In experiments on unstrained BaZrO3 (cubic perovskite, Pm-3m), the highest zone-centre phonon is 520 cm⁻¹ (ceramic, IR spectroscopy). With DFT-LDA, we obtain for cubic barium zirconate ((001)-plane biaxial strain: +0.75%) (remark: without LO-TO splitting) an ω_max(Γ) of 529 cm-1.
With GGA-PBEsol, we obtain for tetragonal titanium aluminide (TiAl) (P4/nmm) (under uniaxial strain of -0.5% in the [100] direction) (remark: without LO-TO splitting) an ω_max(Γ) of 280 cm-1.
With GGA-PBEsol, we obtain for orthorhombic MnCoPdNi (Pmmm) (remark: without LO-TO splitting) an ω_max(Γ) of 273 cm-1.
With PET-OMat-S (machine-learned potential), we obtain for FeGa13 (C2/m) (remark: without LO-TO splitting) an ω_max(Γ) of 209 cm-1.
Calculations on rock-salt titanium nitride (shear strain of +4.5% between the [001] and [110] directions) with PET-MAD-S 1.6 (machine-learned potential) (remark: without LO-TO splitting) yield an ω_max(Γ) of 538 cm-1.
With GFN1-xTB (tight binding), we obtain for orthorhombic Ge5Si (Imm2) ((001)-plane biaxial strain: +0.75%) (remark: without LO-TO splitting) an ω_max(Γ) of 307 cm-1.
With SevenNet-0 (machine-learned potential), we obtain for monoclinic Sc2AlN3 (C2/m) (remark: without LO-TO splitting) an ω_max(Γ) of 765 cm-1.
Calculations on orthorhombic B4AsSb3 (Amm2) with GGA-PBEsol (remark: without LO-TO splitting) yield an ω_max(Γ) of 664 cm-1.
With PET-OMat-S+D3(BJ) (machine-learned potential), we obtain for HfPtSi (F-43m) (remark: without LO-TO splitting) an ω_max(Γ) of 269 cm-1.
Calculations on trigonal MgPbAs2 (P3m1) with PET-OMAD-S (machine-learned potential) (remark: without LO-TO splitting) yield an ω_max(Γ) of 312 cm-1.
Calculations on a sheet of SnGeSe2 (+2% uniaxial strain along a shortest lattice vector) with GGA-PBE (remark: without LO-TO splitting) yield an ω_max(Γ) of 220 cm-1.
With DFT-LDA, we obtain for cubic BaFI (F-43m) (at p = 4 GPa) (remark: without LO-TO splitting) an ω_max(Γ) of 158 cm-1.
Measurements on CdO (rocksalt, Fm-3m) find a highest zone-centre phonon of 262 cm⁻¹ (infrared measurements). Calculations on zinc-blende cadmium oxide with GGA-PBEsol (remark: without LO-TO splitting) yield an ω_max(Γ) of 336 cm-1.
Calculations on tetragonal GOS (Gd2O2S) (I4/mmm) with MACE-MPA-0+D3(BJ) (machine-learned potential) (remark: without LO-TO splitting) yield an ω_max(Γ) of 530 cm-1.
With r2SCAN meta-GGA, we obtain for MgSnN2 (P3m1) (remark: without LO-TO splitting) an ω_max(Γ) of 674 cm-1.
With GFN1-xTB (tight binding), we obtain for trigonal Ga3PAs2 (P3m1) (remark: without LO-TO splitting) an ω_max(Γ) of 312 cm-1.
Calculations on orthorhombic YGa3N4 (Cmmm) (in the unit cell of YSc3N4) with MACE-MPA-0 (machine-learned potential) (remark: without LO-TO splitting) yield an ω_max(Γ) of 534 cm-1.
Calculations on zinc-blende cobalt mononitride (under uniaxial strain of -3.6% in the [111] direction) with PET-OMAD-S (machine-learned potential) (remark: without LO-TO splitting) yield an ω_max(Γ) of 643 cm-1.
Calculations on trigonal Cu2InAlS4 (P-3m1) with SevenNet-l3i5 (machine-learned potential) (remark: without LO-TO splitting) yield an ω_max(Γ) of 428 cm-1.
With GGA-PBE, we obtain for trigonal Al3P2As (P3m1) (remark: without LO-TO splitting) an ω_max(Γ) of 427 cm-1.
With PET-OMat-S+D3(BJ) (machine-learned potential), we obtain for monoclinic CuInF4 (C2/m) ((001)-plane biaxial strain: -2.4%) (remark: without LO-TO splitting) an ω_max(Γ) of 437 cm-1.
With GGA-PBEsol, we obtain for trigonal CuZnS2 (P3m1) ((0001) biaxial strain, ε_∥ = +3%, ε_⊥ = 0) (remark: without LO-TO splitting) an ω_max(Γ) of 304 cm-1.
With PET-OMat-S (machine-learned potential), we obtain for monoclinic In3PAsSb (Cm) (remark: without LO-TO splitting) an ω_max(Γ) of 287 cm-1.
Experiment gives ZnS (F-43m) a highest zone-centre phonon of 277 cm⁻¹ (Raman scattering at room temperature). With RPBE+U, we obtain for wurtzite zinc sulphide (remark: without LO-TO splitting) an ω_max(Γ) of 309 cm-1.